DFT results

Crystal, Symmetry, Case, Method, Remark, Result, expt.
Janus SnSSe, "P3m1, #156", -1.5% biaxial strain in the (0001) plane, PET-MAD-S 1.6+D3(BJ) (machine-learned potential), -, V/N 23.9 Å³/atom, -
La3Re2O10, C2/m, -0.75% biaxial strain in the (001) plane, PBE, "doubtful: the average over energy may be far from the value at the Fermi level itself, and can even change the other way", DOS within ~0.4 eV of EF 0.186 states/eV per atom, -
TiZr2HfO8, "Pm, #6", +1.2% shear strain between [010] and [100], PBE, doubtful, d_max from Ti to its first coordination shell 2.453 angstrom, -
PbO, -, "atomically thin sheet, +2% uniaxial strain along a shortest lattice vector", rev-vdW-DF2, doubtful: the result may have an error that comes from the set-up or the analysis, lowest q = 0 optical phonon frequency ν_opt (minus sign if imaginary) -93.56 cm-1, -
ZnHgPb6Te8, "P2/m, #10", -, PBE, -, electron effective mass m* 0.14 m₀, -
PbSnZr2O6, P4/mmm, -, SevenNet-l3i5 (machine-learned potential), -, lowest q = 0 optical phonon frequency ν_opt (minus sign if imaginary) -164.3 cm-1, -
CuNi7, Fm-3m, -, PBEsol, -, V/N 10.5 Å³/atom, -
Zn3Mg2Se5, "R3m, #160", -, LDA, -, formation energy from the elements -0.86 eV per atom, -
wurtzite MgTe, -, -, PBE, -, harmonic average of the effective mass of holes over crystal directions 0.456 m₀, -
Zr2GeSiO8, I-4, -1.2% uniaxial strain along [110], rigid-ion Morse (force field), -, V/N 10.2 Å³/atom, -
ZnMn3N, "Pm-3m, #221", -, SCAN, not the ground state; doubtful, formation energy from the elements -0.34 eV per atom, -
Zn3CdO4, "P3m1, #156", +3% uniaxial strain along [0001], PBEsol, -, avg. transverse strain εT -1.082 %, -
TiSiO4, "Cmmm, #65", -0.8% biaxial strain in the (010) plane, rigid-ion Morse (force field), -, lowest q = 0 optical phonon frequency ν_opt (minus sign if imaginary) 92.46 cm-1, -
SnGe7Te8, Cm, -, r²SCAN+rVV10, -, V/N 27.9 Å³/atom, -
AlFeLa2O6, "P4/mmm, #123", -, PBE, -, formation energy from the elements -2.76 eV per atom, -
Ge4SSe3, "Pm, #6", at 3 GPa, LDA, -, calculated band gap Eg 0.37 eV, "GeS0.25Se0.75 (alloy, Pnma): band gap 1.27 eV (nanostructure, diffuse reflectance)"